First-principles data

Q: What does r²SCAN give for BaPd5Si3 in Cmcm?
A: The states at the Fermi level per eV per atom of its element (Ba 5d) is 0.37, the states at the Fermi level per eV per atom of its element (Pd 4d) is 0.22 and the states at the Fermi level per eV per atom of its element (Si 3p) is 0.44.

Task: estimate the r²SCAN result for YAuAl in P-62m.
Answer: wavelength (dip in reflectance) 440 nm and reflectance (dip in reflectance) 47 %

Q: What does r²SCAN give for ScMg2In in Amm2?
A: The reflectance (450 nm) is 53 %, the reflectance (550 nm) is 58 %, the reflectance (633 nm) is 63 % and the reflectance (650 nm) is 63 %.

Task: estimate the r2SCAN+rVV10 result for CuV4Te8 in F-43m.
Answer: sizes of spin moments (with spin-orbit coupling, V) 1.77 μB and net spin moment (with spin-orbit coupling) 6.89 μB per formula unit

Task: estimate the r²SCAN result for Ca2Mg5Zn4 in Immm.
Answer: states at the Fermi level per eV per atom of its element (Ca 3d) 0.66 and states at the Fermi level per eV per atom of its element (Zn 3d) 0.005

Q: What does r2SCAN+rVV10 give for LaTaS4 in I4_1/amd?
A: The electrons per atom (filled shells, La 5d) is 1.7, the electrons per atom (filled shells, La 4f) is 0.2, the band centre from the valence band top (filled shells, La 4f) is -1.51 eV, the electrons per atom (filled shells, Ta 5d) is 3.6, the electrons per atom (filled shells, S 3p) is 4.6 and the band centre from the valence band top (filled shells, S 3p) is -1.95 eV.

Q: What does r²SCAN give for CaPd9Bi2 in P4/mmm?
A: The formation energy is -0.34 eV/atom.

Q: What does r²SCAN give for Na2PdSe2 in Immm?
A: The energy above hull is 14 meV/atom, the cohesive energy is 3.20 eV/atom and the density is 4.63 g/cm³.

Q: What does r2SCAN + SOC give for ordered Rb1.5Na0.5AuP in Pm?
A: The valence spin splitting is 0.00 meV, the valence spin splitting coefficient α is 0.08 eV Å, the conduction spin splitting is 8 meV and the conduction spin splitting coefficient α is 0.47 eV Å.

Task: estimate the r²SCAN result for Pt4Ga3Ge in Pm.
Answer: elastic constant (C44) 49.9 GPa, elastic constant (C55) 71.1 GPa, elastic constant (C66) 78.0 GPa, elastic constant (C15) 1.4 GPa, elastic constant (C25) 0.0 GPa and elastic constant (C35) -1.5 GPa

Q: What does HSE06 give for BiRh(SeO3)3 in P2_12_12_1?
A: The calculated least direct gap is 3.41 eV, the calculated band gap with spin-orbit coupling is 3.06 eV and the calculated least direct gap with spin-orbit coupling is 3.08 eV.

In the lab, Hg2P2O7·2H2O (P-1) shows a volume of 11.19 Å³/atom (diffraction).
Q: What does r²SCAN give for Hg2P2O7·2H2O in P-1?
A: The volume is 11.2 Å³/atom.